DFT results

I1 P1 Zn2 [P3m1, trigonal]
functional: MACE-MPA-0+D3(BJ) (machine-learned potential)
volume: 25 Å³ per atom

IrHf2TaO8 [Cmm2]
functional: DFT (PBEsol)
remark: doubtful: it includes the strain energy of another functional's geometry
energy of formation: -2.7 eV per atom

Se1 Te1 Zn2 [P-4m2, tetragonal]
functional: PET-OMat-S (machine-learned potential)
volume: 27 Å³ per atom

Mn4Se3Te [Pmm2]
functional: DFT (r2SCAN)
remark: doubtful: it includes the strain energy of another functional's geometry
energy of formation: -0.8 eV per atom

C3 Ge1 Sn4 [P3m1, trigonal], 8 GPa
functional: rev-vdW-DF2
computed band gap: 0.0 eV

platinum ditelluride, sheet, both in-plane lattice constants changed by +2%
functional: PET-OMAD-S (machine-learned potential)
lowest optical phonon at the zone centre (negative if imaginary): 130.3 cm⁻¹

As1 Ga4 P2 Sb1 [R3m, rhombohedral]
functional: GFN1-xTB (tight binding)
volume: 24 Å³ per atom

titanium(IV) oxide [Fd-3m, cubic]
functional: Buckingham (force field)
volume: 25 Å³ per atom
observed: TiO2 (P42/mnm): volume 10.38 Å³/atom (diffraction)

Co11Pd3 [P3m1], +2.4% biaxial strain in the (0001) plane
functional: DFT (PBEsol)
volume: 12 Å³ per atom

Al1 B4 N5 [Cm, monoclinic], 4 GPa
functional: rev-vdW-DF2
volume: 9 Å³ per atom

Ag1 Cu4 Ni1 Sn2 [R3m, rhombohedral], 2 GPa
functional: PET-OMat-S (machine-learned potential)
volume: 15 Å³ per atom

Bi2 In1 O6 Sc1 [R3, rhombohedral]
functional: SCAN
computed smallest direct gap: 3.448 eV

Al1 Ga1 In6 P8 [Pm, monoclinic]
functional: MS2
computed band gap: 1.2 eV

Ge2 O5 Si1 Zn1 [P3m1, trigonal]
functional: rVV10
density of states within about 0.2 eV of the Fermi level: 0.115 states/eV per atom

Ge1 Si1 Ta1 Ti1 [Pmm2, orthorhombic], -1.6% (010) biaxial strain
functional: DFT (PBEsol)
volume: 15 Å³ per atom

Al1 Au2 Ga1 S4 [I-4, tetragonal], 3 GPa
functional: DFT (PBE)
change in volume: -3.758 %

Cd1 Hg4 Se1 Te4 [R-3m, rhombohedral]
functional: DFT (PBEsol)
computed band gap: 0.0 eV

Bi1 La2 O6 Ti1 [R3, rhombohedral]
functional: DFT (PBEsol)
net moment: 0.1 μB per atom

N4 Ti3 Zr1 [R-3m, rhombohedral], +3% (0001) biaxial strain
functional: DFT (PBE)
density of states within about 0.2 eV of the Fermi level: 0.434 states/eV per atom
energy relative to the unstrained cell: 26.22 meV/atom
mean in-plane stress, positive in tension: 13.33 GPa

TlSe-type InGaSe2, -1.5% (100) biaxial strain
functional: PET-OMAD-S (machine-learned potential)
energy relative to the unstrained cell: 2.355 meV/atom
mean in-plane stress, positive in tension: -1.076 GPa

TiSiC2 [Ima2]
functional: DFT (PBEsol)
hole mass (harmonic mean over directions): 1.587 m_e
shear modulus (Hill average): 68.86 GPa
Young's modulus (Hill average): 184.2 GPa
highest zone-centre vibration of the computed cell: 765.6 cm⁻¹
energy relative to the R3m order: 27.63 meV/atom

C3 Ta2 V1 [Immm, orthorhombic], -2.4% (100) biaxial strain
functional: PET-MAD-S 1.6 (machine-learned potential)
volume: 10 Å³ per atom

B2 HfCo [Pm-3m], at 12 GPa
functional: DFT (PBEsol)
remark: not the ground state
volume: 14 Å³ per atom
observed: HfCo (Pm-3m) at ambient pressure: volume 15.84 Å³/atom (diffraction)

Al2 O6 Sc1 Y1 [P2_1/c, monoclinic]
functional: SevenNet-l3i5 (machine-learned potential)
volume: 12 Å³ per atom

Mg3ZnO4 [Cmmm]
functional: DFT (PBE)
volume: 10 Å³ per atom

Al1 Ga1 In2 S1 Se3 [P3m1, trigonal], +1.6% axial strain in the [1-100] direction
functional: PBE+D3(BJ)
mean electron mass: 0.13 electron masses

Ge1 Pt2 Si1 [Pmc2_1, orthorhombic], +2% (001) biaxial strain
functional: DFT (PBEsol)
volume: 16 Å³ per atom

C2 Ni1 Y1 [Amm2, orthorhombic], -3% biaxial strain in (001), no Poisson relaxation
functional: DFT (r2SCAN)
mean distance to the nearest neighbour: 1.801 Å
shortest distance from Ni to its first shell of neighbours: 1.895 Å
longest distance from Ni to its first shell of neighbours: 1.954 Å

Al15 Eu4 Zr1 [R-3m, rhombohedral]
functional: PBE+U
largest spin moment on one atom: 6.670 μB

Al1 As4 Ga3 [P3m1, trigonal], +3.6% uniaxial deformation along [0001], cell otherwise fixed
functional: GW (G0W0@PBE)
computed band gap: 1.1 eV
observed: Ga0.75Al0.25As (alloy, F-43m): band gap 1.81 eV (film, 300 K, direct, reflectivity)

Br4 Cu1 Na3 [P-43m, cubic]
functional: DFT (r2SCAN)
energy of formation: -1.4 eV per atom

diantimony tritelluride, sheet
functional: DFT-LDA
hole mass (harmonic mean over directions): 0.768 m_e